Computed values

molybdenum (Mo), +1.6% biaxial strain parallel to (110), zero out-of-plane strain | DFT-HSE06 | DOS near EF (about ±0.2 eV) 0.450 states/eV per atom | average Fermi velocity 9.360 10⁵ m/s
Hf2PbSiO8 in #35 | DFT-HSE06 | formation enthalpy -2.64 eV atom⁻¹
Mg2Zn3S5 in #160 | revM06 | computed minimum direct band gap 5.120 eV
cadmium zirconate (CdZrO3) in #62, keeping the CaZrO3 lattice | GW (G₀W₀@r2SCAN) | computed band gap 3.78 eV
RbLiGeF6 in #149 | DFT-PBEsol (remark: doubtful) | directionally averaged hole effective mass (harmonic mean) 8.249 m0
lithium oxide (Li2O) in #136 | DFT (LDA) | cell volume per atom 9.0 A^3/atom [measured: Li2O (Fm-3m): volume 8.22 Å³/atom (diffraction)]
Ti2Rh in #139, -2% uniaxial deformation along [001] | DFT-PBEsol | DOS near EF (about ±0.2 eV) 0.503 states/eV per atom | average Fermi velocity 3.925 10⁵ m/s | energy difference ΔE with respect to the unstrained lattice 3.597 meV/atom | axial stress under uniaxial loading (tensile positive) -3.853 GPa
NbTaAl6 in #123 | DFT-PBEsol | cell volume per atom 15.6 A^3/atom